Simulation summary

crystal	symmetry	case	theory	remark	computed VBM–CBM gap [eV]	expt.
ZnNi5Sc4(110) surface	P4/mmm	t_film = 8.8 Å	DFT (PBEsol)	-	0.0	-
LaYPt2	Amm2	(010) surface, 3.8 Å film	DFT (PBEsol)	-	0.0	-
GaIn2P2As(010) surface	Cm	t_film = 8.2 Å	SCAN+rVV10	-	1.5	-
RbSb2Se4(110) surface	P-1	t_film = 10.6 Å	HISS+SOC	-	2.3	-
AlMgB4(11-20) surface	P6/mmm	t_film = 7.6 Å	TASK	-	0.0	bulk AlMgB4 (phase not stated): band gap = 0 eV (a metal, no gap)
Bi3PS3(010) surface	P21/m	t_film = 10.2 Å	N12-SX	-	0.5	-
SbNbO4	C2/c	-	vdW-DF2	-	2.3	SbNbO4 (Pna21): band gap = 3.12 eV (powder)
MoTaS2Se2	Pmc21	nanosheet, 1 ML	rVV10	-	0.0	-
CrBr2	P42/mnm	(001) surface, 3.7 Å film	GW (G0W0@r2SCAN)	-	2.9	-
AuAgK2S2	C2/m	-	optB86b-vdW	-	2.0	-
ordered Ga0.5Al0.5Sb0.5P0.5	Pm	-	HSE06@PBE	-	1.0	-
ZrTi4Ir	C2/m	(100) surface, 4.0 Å film	HSE03	-	0.0	-
VPd2Cu	Cmmm	-	r2SCAN meta-GGA	-	0.0	-
CuBaPS4(100) surface	I-4	t_film = 6.8 Å	HISS	-	4.2	-
Mo4W5Ta(110) surface	P4/mmm	t_film = 4.5 Å	r2SCAN meta-GGA	-	0.0	-
NiCo3	P63/mmc	-	HSE06 hybrid DFT	-	0.0	-
In5NiPd4(110) surface	P4/mmm	t_film = 4.5 Å	HSE06 hybrid DFT	-	0.0	-
WYO4	C2/c	-	HSE06 hybrid DFT	-	0.0	-
FeReP	Pnma	-	HSE06 hybrid DFT	-	0.0	-
ordered InP0.375Sb0.625	Cm	-	r2SCAN meta-GGA	-	0.0	-
Al3CuIr4	Fmmm	-	r2SCAN meta-GGA	-	0.0	-
Ni3Pt5Pd6Al2	C2	-	HSE06 hybrid DFT	-	0.0	-
Hf2CSb(11-20) surface	R-3m	t_film = 5.1 Å	HSE06 hybrid DFT	-	0.0	-
BaMg5Pt2	Immm	(010) surface, 8.2 Å film	HSE06 hybrid DFT	-	0.0	-
Al5Pt4Rh(110) surface	P4/m	t_film = 9.5 Å	DFT (PBEsol)	-	0.0	-
rock-salt mercury telluride	Fm-3m	-	HISS	-	0.0	HgTe (phase not stated): band gap = 0.0 eV (zero-gap material)
Hf4PdCu	P4/mmm	(110) surface, 6.7 Å film	HSE06 hybrid DFT	-	0.0	-
Rh3In4	R-3m	-	SCAN+rVV10	-	0.0	-
Sr7Ba2	-	(10-11)-oriented slab, t_film ≈ 10 Å, surface ∥ parent {811}_cubic, outermost Sr → Y	HSE06 hybrid DFT	-	0.0	-
Au8Sb	I4/mmm	-	HSE06 hybrid DFT	-	0.0	-
GdSr2O4(100) surface	Pbam	t_film = 6.1 Å	HSE06 hybrid DFT	doubtful: the cells may be in different spin or electronic states, so their differences needn't come from the stated change	0.5	-
lutetium pyrosilicate (Lu2Si2O7)	P21/c	(010) surface, t_film = 15.9 Å	HSE06 hybrid DFT	-	5.7	bulk Lu2Si2O7 (C2/m): optical gap = 7.15 eV (10 K, exciton peak in synchrotron VUV luminescence excitation)